Computed values

Compound, Symmetry, System, Functional, Remark, top zone-centre optical mode [cm-1], experimental value
AuGeP2, I-42d, -, GGA-PBEsol, without LO-TO splitting, 356, -
Ga2Ni3Mn, P-3m1, -1.5% biaxial strain in the (0001) plane, r²SCAN, without LO-TO splitting, 266, -
Nb8Ni3Ru, C2/m, -3% biaxial strain in the (001) plane, r²SCAN, without LO-TO splitting, 274, -
InYN2, P3m1, -, PET-OMat-S (machine-learned potential), without LO-TO splitting, 520, -
BaAg2, P6/mmm, -, MACE-MPA-0 (machine-learned potential), without LO-TO splitting, 117, -
PbHfSe3Te, P3m1, +0.8% biaxial strain in the (0001) plane, r2SCAN+D3(BJ), without LO-TO splitting, 200, -
MgZn2Sn2Se5, R3m, -, PET-OMat-S (machine-learned potential), without LO-TO splitting, 242, -
1T-VS2, P-3m1, +2.4% uniaxial strain along [11-20], HSE06+D3(BJ), without LO-TO splitting, 436, "unstrained VS2 (P-3m1): highest zone-centre phonon 390 cm⁻¹ (powder, 5 K, far-infrared absorption in a CsI pellet)"
Hf2GeN, P63/mmc, -, optB88-vdW, without LO-TO splitting, 512, -
chalcopyrite magnesium silicon diphosphide, -, -, PET-OMAD-S (machine-learned potential), without LO-TO splitting, 477, -
NbLaCa2O6, R-3, -, GGA-PBEsol, without LO-TO splitting, 733, -
delafossite copper aluminum dioxide, R-3m, -, r²SCAN, without LO-TO splitting, 773, "highest zone-centre phonon 767 cm⁻¹ (delafossite, powder, Raman spectroscopy)"
CaGa2Se4 (calcium selenogallate), P-42m, -, GGA-PBEsol, without LO-TO splitting, 276, -
K2HSI, P21/m, -, GGA-PBEsol, without LO-TO splitting, 2548, -
InRh2Zn, Fm-3m, on the lattice of FeRh2In, HSE, without LO-TO splitting, 204, -
CuAu-ordered copper indium disulfide, -, -, r²SCAN, without LO-TO splitting, 306, CuInS2 (I-42d): highest zone-centre phonon 328 cm⁻¹ (infrared spectroscopy)
Al4InP3As2, I-4m2, on the lattice of InGa4P3As2, GFN1-xTB (tight binding), without LO-TO splitting, 381, -
Na2KP, Fm-3m, -, GGA-PBEsol, without LO-TO splitting, 168, -
MgGeO3 (magnesium metagermanate), C2/m, -, PET-OMAD-S (machine-learned potential), without LO-TO splitting, 826, "MgGeO3 (R-3): highest zone-centre phonon 719 cm⁻¹ (powder, 293 K, Raman spectroscopy)"
CoCa2O3, Immm, -, rigid-ion Morse (force field), doubtful: it relaxed to a cell whose proportions differ from the given one's by over 8%; without LO-TO splitting, 685, -
AlLi2BSe4, I-4, -, GGA-PBEsol, without LO-TO splitting, 568, -
Sc2SbBi, P63/mmc, -, DFT-LDA, without LO-TO splitting, 253, -
BaSeO4 (barium selenate), I41/amd, -, r²SCAN, without LO-TO splitting, 867, -
CuAuZnPbSe4, I-4, on the lattice of CuAuZnGeSe4, PET-MAD-S 1.6 (machine-learned potential), without LO-TO splitting, 247, -